| Crystal | Symmetry | Method | V/N [A^3/atom] | measured |
|---|---|---|---|---|
| Pt2GeSi | Pmma | DFT-PBEsol | 15 | - |
| alpha-NiS | P63/mmc | DFT-PBEsol | 13 | volume = 13.60 Å³/atom (diffraction) |